First-principles data

Cu3MoO5(SO4) (Pnma); r²SCAN; formation energy -1.3 eV/atom
GaCrSe<sub>3</sub> (P2<sub>1</sub>/m); r²SCAN+rVV10; formation energy -0.7 eV/atom
cobalt(III) phosphate (CoPO<sub>4</sub>) (P2<sub>1</sub>); r²SCAN+U; formation energy -1.9 eV/atom
MgZn3 (R-3m); r²SCAN; formation energy -0.1 eV/atom
MnNi<sub>2</sub>Cu (P4/mmm); r²SCAN; formation energy -0.1 eV/atom
NiPt (I41/amd); r²SCAN; formation energy -0.1 eV/atom; vs experimental value: NiPt (P4/mmm): formation enthalpy = -19 kJ/mol (298 K, calorimetry)
NbMnSb (F-43m); r²SCAN; formation energy -0.1 eV/atom
ZnNiTe<sub>3</sub>O<sub>8</sub> (C2); r²SCAN+U; formation energy -1.3 eV/atom
Cu<sub>2</sub>Ge<sub>3</sub>Te<sub>4</sub> (C2/m); r²SCAN+rVV10; formation energy 0.0 eV/atom
K<sub>2</sub>AgNiBr<sub>6</sub> (I4/m); r²SCAN+U+rVV10; formation energy -1.1 eV/atom
Cr<sub>2</sub>GeVS<sub>6</sub> (R3); r²SCAN; formation energy -0.8 eV/atom
ScTiIrCu (F-43m); r²SCAN; formation energy -0.6 eV/atom